DFT results

PET-OMat-S (machine-learned potential) predicts that Al$_{12}$NbTaW$_2$ (space group Pmmm, no. 47) (remark: without LO-TO splitting) has a highest zone-center phonon frequency of 369 cm⁻¹.
When Pb2SO5 (C2/m) is measured, the refractive index is 2.036 (visible-light mineral optics). DFT (r2SCAN) gives Pb2SO5 (space group C2/m) a lowest optical phonon at the zone centre (negative if imaginary) of 35.80 cm⁻¹, a mean electronic relative permittivity of 3.807 and a long-wavelength refractive index (mean over directions) of 1.951.
RPBE gives BiPtY (space group F$\bar{4}$3m, no. 216) a volume of 26 Å³ per atom.
DFT (r2SCAN) gives Cu$_3$SSe$_2$ (space group P3m1, no. 156) a density of states within about 0.4 eV of the Fermi level of 0.344 states/eV per atom.
PET-OMat-S (machine-learned potential) gives monoclinic Ge$_2$In$_2$O$_7$ ([001] axis strained uniaxially by +1%) an energy relative to the unstrained cell of 0.528 meV/atom and a uniaxial stress, positive in tension of 1.283 GPa.
MACE-MPA-0 (machine-learned potential) predicts that BHf$_4$NRu$_2$ (space group P$\bar{3}$m1, no. 164) has a shear modulus (Hill average) of 53.90 GPa, a Young's modulus (Hill average) of 143.9 GPa, an elastic constant C11 of 199.9 GPa, an elastic constant C12 of 103.3 GPa, an elastic constant C13 of 104.6 GPa and an elastic constant C33 of 299.8 GPa.
Measurements on unstrained Sr2VO4 (I4/mmm) find a volume of 13.22 Å³/atom (diffraction). PET-OMat-S (machine-learned potential) gives α-Sr2VO4 (space group I4/mmm) (-1.5% biaxial strain in the (110) plane) a volume of 14 Å³ per atom.
AM05 gives BaLaNi$_2$O$_6$ (space group P4/mmm, no. 123) a density of states within about 0.2 eV of the Fermi level of 0.875 states/eV per atom.
DFT (PBEsol) gives Mn3Co3Ni2N2 (space group P-4m2) a density of states within about 0.2 eV of the Fermi level of 1.001 states/eV per atom and a largest spin moment on one atom of 2.167 μB.
DFT (r2SCAN) predicts that Cr$_2$O$_3$ (space group R$\bar{3}$c, no. 167) ((10$\bar{1}$0) in-plane biaxial strain of +2%) has a net magnetic moment of 0.0 μB per atom.
DFT (PBEsol) gives NbW (space group Cmmm, no. 65) a volume of 16 Å³ per atom.
PBE+D3(BJ) predicts that Cl$_8$HfZr (space group P$\bar{1}$, no. 2) ((100) in-plane biaxial strain of -2.4%) has a longest distance from Cl to its first shell of neighbours of 2.669 Å and a strain normal to the (100) plane of 2.880 %.